Compound & Symmetry & Case & Functional & Computed band gap [eV] & experimental value \\
\hline
CuAu-I-type PtMn & - & (100)-plane biaxial strain: +2% & HSE03 & 0.00 & unstrained PtMn (P4/mmm): band gap = 0 eV (metallic, no gap) \\
Gd6CoTe2 & P-62m, hexagonal & - & DFT-PBEsol & 0.00 & - \\
Ge2SeTe & - & sheet, -0.75% biaxial strain in its plane & hybrid DFT (HSE06) & 1.22 & - \\
In3VO4 & Imm2 & - & DFT (r2SCAN) & 1.21 & - \\
RhCo2Pt2Al5 & P4/mmm, tetragonal & - & HISS & 0.00 & - \\
Ti4IrNi3 & R-3m & - & WC & 0.00 & - \\
CuZrPO5 & C2/c & - & mBJ & 1.54 & - \\
Sn2SSeTe2 & P3m1 & - & DFT (LDA) & 0.00 & - \\